Formula  Symmetry  Case  Method  Remark  Result  experimental value
Sc3Ga2AlN6  P3m1  under biaxial strain of +3% in the (0001) plane  hybrid DFT (HSE06)  -  theoretical Eg 3.25 eV  -
NbN  I4_1md  -  DFT (PBE)  -  incompressibility 313 GPa  NbN (hexagonal epsilon, P63/mmc): bulk modulus 373 GPa (ceramic, 300 K, ultrasonic measurements)
Ag2AuAl  P3m1  at 2.5 GPa  SCAN  -  DOS within ~0.2 eV of EF 0.185 states/eV per atom; ⟨vF⟩ 11.22 10⁵ m/s  -
SnMgO2  -  2D form  DFT (LDA)  -  lowest zone-centre optic mode frequency (negative when imaginary) 205.5 cm^-1  -
WS2  P6_3/mmc  [1-100] axis strained uniaxially by +0.75%  PBE+D3(BJ)  -  cell length a 3.171 angstrom; lattice parameter c 12.12 angstrom; calculated density 7.842 g/cm3; mean nearest-neighbour distance 2.407 angstrom; smallest first-neighbour distance of tungsten 2.407 angstrom; largest W–ligand distance in the first coordination shell 2.413 angstrom  unstrained WS2 (C7, P63/mmc): a = 3.15, c = 12.3 Å; unstrained WS2 (P63/mmc): density 7.73 g/cm³
KLaTi2O6  P4/mmm  [100], [001] shear strain component = +2.4%  PBE0  -  theoretical smallest valence-to-conduction band gap at the same k-point 4.269 eV  -
FeNiAsBr  P3m1  -  MACE-MPA-0 (machine-learned potential)  -  lowest zone-centre optic mode frequency (negative when imaginary) 63.91 cm^-1  -
Mn3Ni3AsP2  P-62m  -  DFT (r2SCAN)  not the ground state  net magnetization 1.18 μB per atom  -
NaLaSn2O6  Fm-3m  at 10 GPa  DFT (r2SCAN)  -  me* 0.27 m₀  -
Zn6PAs3  R-3m  -  PET-OMAD-S (machine-learned potential)  -  volume 19.4 Å³ per atom  -
Ta2VN3  P-6  -  LAK  doubtful: it includes the strain energy of another functional's geometry  ΔHf -1.18 eV per atom  -
LaYCr2O6  R3  at 5 GPa  DFT (PBE)  doubtful  me* 0.94 m₀  -